{"formula": "MoSeTe", "sg": "C2/m", "case": "freestanding sheet, 2L", "xc": "HSE06@PBE", "calculated bandgap energy [eV]": 1.43}
{"formula": "PbAs2O6", "sg": "P-31m", "xc": "AM05", "calculated bandgap energy [eV]": 2.12}
{"formula": "gallium sulfide (GaS)", "sg": "R-3m", "case": "freestanding sheet, 3L", "xc": "HSE06@PBE", "calculated bandgap energy [eV]": 2.74, "measured": "GaS (3-layer polytype, R-3m): band gap = 2.55 eV (film, room-temperature photoluminescence)"}
{"formula": "GaInAsP", "sg": "Pmc21", "xc": "DFT (PBE)", "calculated bandgap energy [eV]": 0.31}
{"formula": "rocksalt ZnO", "sg": "Fm-3m", "case": "(1 1 0) surface, slab thickness = 7.7 Å", "xc": "PW91", "calculated bandgap energy [eV]": 0.00, "measured": "bulk ZnO (P63mc): band gap = 3.4 eV (0 K)"}
{"formula": "gamma-Ge3N4", "sg": "Fd-3m", "xc": "HSE06@PBE", "calculated bandgap energy [eV]": 3.35}
{"formula": "hexagonal diamond Si", "sg": "P63/mmc", "case": "(11-20) surface, 9.6 Å film, hydrogen-capped", "xc": "DFT (PBEsol)", "calculated bandgap energy [eV]": 1.22, "measured": "bulk Si (4-layer polytype, P63/mmc): band gap = 1.2 eV (optical transmission)"}
{"formula": "tantalum phosphide (TaP)", "sg": "I41md", "case": "(1 1 0) surface, slab thickness = 8.3 Å", "xc": "LAK", "remark": "doubtful: the gap is so narrow that the bands may be crossed or inverted", "calculated bandgap energy [eV]": 0.06, "measured": "bulk TaP (I41md): band gap = 0 eV (metallic, no gap)"}
{"formula": "ordered TiSi0.5Ge0.5", "sg": "C2/m", "xc": "DFT (PBE)", "calculated bandgap energy [eV]": 0.00}
{"formula": "orthorhombic PdSi", "case": "(0 1 0) surface, slab thickness = 3.5 Å", "xc": "DFT-LDA", "calculated bandgap energy [eV]": 0.00, "measured": "bulk PdSi (B31, Pnma): band gap = 0 eV (a metal, no gap)"}
{"formula": "InGa2Al2AsP4", "sg": "Cm", "xc": "WC", "calculated bandgap energy [eV]": 1.46}
{"formula": "ordered FeSe0.5S0.5", "case": "freestanding sheet", "xc": "PW91", "calculated bandgap energy [eV]": 0.00}